Calculated properties

r2SCAN predicts that a S substitutional on As (S_As) in As₂Ga₃InP₂ in #38 (substitution level 1/8) has a lattice constant a of 4.049 Å, a lattice constant b of 7.968 Å, a lattice constant c of 11.34 Å, a mean distance from the doped site to its 4 nearest neighbours of 2.509 Å and a change in volume per atom of 0.142 %.
r2SCAN predicts that a Sn substitutional on Sc (Sn_Sc) (site 1 of 3) in ScInN₂ (scandium indium nitride) in #156 (substitution level 1/9) has a lattice constant a of 3.578 Å, a lattice constant c of 16.35 Å, a mean distance from the doped site to its 4 nearest neighbours of 2.092 Å and a change in volume per atom of 1.662 %.
r2SCAN predicts that the Ba-Ag-In compound BaAg₂In₂ in #67 has a lattice constant a of 6.803 Å, a lattice constant b of 6.843 Å and a lattice constant c of 11.61 Å.
r2SCAN predicts that a Bi substitutional on Mg (Bi_Mg) in MgHgZn₃Te₅ (magnesium mercury zinc telluride) in #160 (substitution level 1/4) has a lattice constant a of 4.440 Å, a lattice constant c of 55.45 Å, a mean distance from the doped site to its 4 nearest neighbours of 3.039 Å and a change in volume per atom of 2.021 %.
r2SCAN gives a Cl substitutional on O (Cl_O) in lanthanum titanium trioxide (LaTiO₃) in #167 (substitution level 1/18) a lattice constant a of 5.673 Å, a lattice constant c of 13.73 Å, a mean distance from the doped site to its 2 nearest neighbours of 2.445 Å and a change in volume per atom of 4.408 %.
r2SCAN gives a Pb substitutional on Mg (Pb_Mg) (next to 8 Pt and 4 Zn) in Mg-Pt-Zn compound Mg₃Pt₄Zn in #12 (substitution level 1/12) a lattice constant a of 5.846 Å, a lattice constant b of 5.844 Å, a lattice constant c of 7.783 Å, a mean distance from the doped site to its 12 nearest neighbours of 2.852 Å and a change in volume per atom of 2.054 %.
r2SCAN gives Re substituting for Mo (6-fold site) in Mo5Ge3 in C2/c (1 in 20) a lattice constant a of 11.01 Å, a lattice constant b of 9.835 Å, a lattice constant c of 4.964 Å, a mean distance from the doped site to its 6 nearest neighbours of 2.587 Å and a change in volume per atom of -0.159 %.
r2SCAN gives a Cs substitutional on K (Cs_K) in potassium hexafluoroiridate(IV) (K₂IrF₆) in #164 (substitution level 1/6) a lattice constant a of 5.854 Å, a lattice constant c of 4.692 Å, a mean distance from the doped site to its 12 nearest neighbours of 3.013 Å and a change in volume per atom of 5.479 %.
r2SCAN gives Ag3Ga2AlSe6 in I-4 a lattice constant a of 6.013 Å and a lattice constant c of 32.90 Å.
r2SCAN gives TaV₂MoO₆ (tantalum vanadium molybdenum oxide) in #1 (remark: doubtful) a lattice constant a of 5.097 Å, a lattice constant b of 5.100 Å and a lattice constant c of 5.704 Å.
rVV10 predicts that a Sb substitutional on Te (Sb_Te) in NPuTe in #129 (Sb doping level: 25%) has a lattice constant a of 4.004 Å, a mean distance from the doped site to its 18 nearest neighbours of 3.676 Å and a change in volume per atom of 0.662 %.
r2SCAN gives Ca5Pd2 in P-1 a lattice constant a of 6.701 Å, a lattice constant b of 7.656 Å and a lattice constant c of 8.926 Å.
r2SCAN gives LaAu6Si2 in P4/mmm a lattice constant a of 4.377 Å and a lattice constant c of 8.773 Å.
r2SCAN gives Rh substituting for Zr in ZrSiO4 in I41/amd (1 in 6) a lattice constant a of 6.598 Å, a lattice constant c of 6.006 Å, a mean distance from the doped site to its 8 nearest neighbours of 2.219 Å and a change in volume per atom of -0.472 %.
r2SCAN gives a 2D sheet of InSb₃Se₄Te₂ a lattice constant a of 4.094 Å, a lattice constant b of 7.141 Å, a mean distance to the nearest neighbour of 2.836 Å, a height between the outermost atoms of 6.881 Å and a mean distance from In to its 6 nearest neighbours of 2.828 Å.
PBEsol predicts that the Au-Cu-Sn compound AuCuSn₂ in #1 has a lattice constant a of 4.191 Å, a lattice constant b of 5.289 Å and a lattice constant c of 11.24 Å.
r2SCAN predicts that a Ga substitutional on As (Ga_As) in Ni₂As (nickel arsenide) in #225 (Ga doping level: 6.25%) has a lattice constant a of 5.419 Å, a mean distance from the doped site to its 8 nearest neighbours of 2.376 Å and a change in volume per atom of -0.089 %.
HSE06 predicts that C₂O₆Ti in #14 has a lattice constant a of 4.746 Å, a lattice constant b of 7.956 Å and a lattice constant c of 6.907 Å.
r2SCAN gives a Zn substitutional on Pt (Zn_Pt) in Pt-Ni-Cu compound PtNi₂Cu₅ in #55 (substitution level 1/4) a lattice constant a of 5.093 Å, a lattice constant b of 10.18 Å, a lattice constant c of 3.582 Å, a mean distance from the doped site to its 12 nearest neighbours of 2.536 Å and a change in volume per atom of -0.755 %.
PBEsol gives Fe substituting for Co in ZrTaCoSi2 in I-4m2 (1 in 5) a lattice constant a of 3.768 Å, a lattice constant c of 10.94 Å, a mean distance from the doped site to its 8 nearest neighbours of 2.563 Å and a change in volume per atom of 0.064 %.
In the lab, LiMnAs (P4/nmm) shows a = 4.262 Å (10 K, neutron powder diffraction). PBEsol gives LiMnAs in P4/nmm a lattice constant a of 4.070 Å and a lattice constant c of 6.039 Å.
Experimentally, MnWN2 (P63/mmc) has a = 2.922, c = 10.897 Å (β, X-ray powder diffraction). PBEsol predicts that MnWN2 in P63/mmc has a lattice constant a of 2.830 Å and a lattice constant c of 10.59 Å.
r2SCAN predicts that an Ag substitutional on Au (Ag_Au) in La₃Au₃Sb₄ (lanthanum gold antimonide) in #220 (substitution level 1/12) has a lattice constant a of 10.21 Å, a mean distance from the doped site to its 8 nearest neighbours of 2.998 Å and a change in volume per atom of 0.075 %.
r2SCAN gives MgRh2BiO6 in R3 a lattice constant a of 5.400 Å and a lattice constant c of 13.57 Å.